First-principles data

PBEsol gives Ti2VTa2C5 (R-3m) an elastic tensor component C33 of 553.6 GPa, an elastic tensor component C44 of 236.5 GPa, a polycrystalline Poisson's ratio ν (Hill average) of 0.211, a longitudinal wave velocity of the polycrystalline aggregate of 7.992 km s⁻¹, an isotropic aggregate V_S of 4.836 km s⁻¹ and a Debye temperature derived from elastic moduli of 736.2 K.
PBEsol predicts that Y3InN4 (I4/mmm) has an elastic tensor component C33 of 297.3 GPa, an elastic tensor component C44 of 113.7 GPa, a polycrystalline Poisson's ratio ν (Hill average) of 0.230, a longitudinal wave velocity of the polycrystalline aggregate of 6.964 km s⁻¹, an isotropic aggregate V_S of 4.125 km s⁻¹ and a Debye temperature derived from elastic moduli of 565.0 K.
GFN1-xTB (tight binding) predicts that MoSSe (P-3m1) (remark: doubtful: it relaxed to a cell whose proportions differ from the given one's by over 8%) has an elastic tensor component C33 of 72.20 GPa, an elastic tensor component C44 of 6.62 GPa and a polycrystalline Poisson's ratio ν (Hill average) of 0.294.
PBEsol predicts that ThNi2Si2 (I4/mmm) has an elastic tensor component C33 of 248.1 GPa, an elastic tensor component C44 of 85.40 GPa, a polycrystalline Poisson's ratio ν (Hill average) of 0.290, a longitudinal wave velocity of the polycrystalline aggregate of 5.589 km s⁻¹, an isotropic aggregate V_S of 3.038 km s⁻¹ and a Debye temperature derived from elastic moduli of 404.9 K.
As measured, Te (P3121) has a C33 of 72.2 GPa (single crystal, 295 K, sound velocity), a C44 of 30.94 GPa (single crystal), a Poisson's ratio of 0.33 (hexagonal), a longitudinal speed of sound of 2610 m/s, or 2.61 km/s (hexagonal, 293 K), a transverse speed of sound of 1.41 km/s (polycrystal, 98% dense, ultrasonic pulse-echo) and a Debye temperature of 153 K (low-temperature value). PBE predicts that Te-I has an elastic tensor component C33 of 63.59 GPa, an elastic tensor component C44 of 29.19 GPa, a polycrystalline Poisson's ratio ν (Hill average) of 0.214, a longitudinal wave velocity of the polycrystalline aggregate of 2.587 km s⁻¹, an isotropic aggregate V_S of 1.560 km s⁻¹ and a Debye temperature derived from elastic moduli of 157.0 K.
PBEsol predicts that 6H-ZnS (P63mc) (started as P63mc (form 1)) has an elastic tensor component C33 of 144.6 GPa and an elastic tensor component C44 of 29.57 GPa.
LDA predicts that CdCl2 (R-3m) has an elastic tensor component C33 of 24.47 GPa, an elastic tensor component C44 of 6.69 GPa and a polycrystalline Poisson's ratio ν (Hill average) of 0.297.
PBEsol predicts that Mg2PI (P3m1) has an elastic tensor component C33 of 27.80 GPa, an elastic tensor component C44 of 4.36 GPa, a polycrystalline Poisson's ratio ν (Hill average) of 0.335, a longitudinal wave velocity of the polycrystalline aggregate of 3.586 km s⁻¹, an isotropic aggregate V_S of 1.786 km s⁻¹ and a Debye temperature derived from elastic moduli of 192.7 K.
PBEsol predicts that Ba2GaTaO6 (P4/mmm) has an elastic tensor component C33 of 221.3 GPa and an elastic tensor component C44 of 107.1 GPa.
r²SCAN+rVV10 predicts that Be3MgO4 (I-42m) has an elastic tensor component C33 of 250.2 GPa, an elastic tensor component C44 of 153.8 GPa, a polycrystalline Poisson's ratio ν (Hill average) of 0.269, a longitudinal wave velocity of the polycrystalline aggregate of 10.54 km s⁻¹, an isotropic aggregate V_S of 5.925 km s⁻¹ and a Debye temperature derived from elastic moduli of 986.0 K.
PBE+D3(BJ) gives CdZnSe2 (P3m1) an elastic tensor component C33 of 102.7 GPa, an elastic tensor component C44 of 15.08 GPa, a polycrystalline Poisson's ratio ν (Hill average) of 0.366, a longitudinal wave velocity of the polycrystalline aggregate of 3.875 km s⁻¹, an isotropic aggregate V_S of 1.781 km s⁻¹ and a Debye temperature derived from elastic moduli of 201.7 K.
GFN1-xTB (tight binding) predicts that SnSi3C4 (P3m1) has an elastic tensor component C33 of 416.5 GPa and an elastic tensor component C44 of 87.95 GPa.
PBE gives GeI2 (P4_2/mnm) (on the lattice of SnI2) an elastic tensor component C33 of 23.55 GPa, an elastic tensor component C44 of 9.03 GPa, a polycrystalline Poisson's ratio ν (Hill average) of 0.083, a longitudinal wave velocity of the polycrystalline aggregate of 1.923 km s⁻¹, an isotropic aggregate V_S of 1.297 km s⁻¹ and a Debye temperature derived from elastic moduli of 118.0 K.
PBE+D3(BJ) gives SbI3 (P-31m) an elastic tensor component C33 of 17.33 GPa, an elastic tensor component C44 of 4.01 GPa and a polycrystalline Poisson's ratio ν (Hill average) of 0.264.
r²SCAN predicts that AlSc2N3 (P-3m1) has an elastic tensor component C33 of 504.7 GPa, an elastic tensor component C44 of 149.5 GPa, a polycrystalline Poisson's ratio ν (Hill average) of 0.217, a longitudinal wave velocity of the polycrystalline aggregate of 10.19 km s⁻¹, an isotropic aggregate V_S of 6.127 km s⁻¹ and a Debye temperature derived from elastic moduli of 924.5 K.
PBE+D3(BJ) predicts that Ta2Mo2Se7Te (P3m1) has an elastic tensor component C33 of 64.81 GPa, an elastic tensor component C44 of 13.96 GPa and a polycrystalline Poisson's ratio ν (Hill average) of 0.249.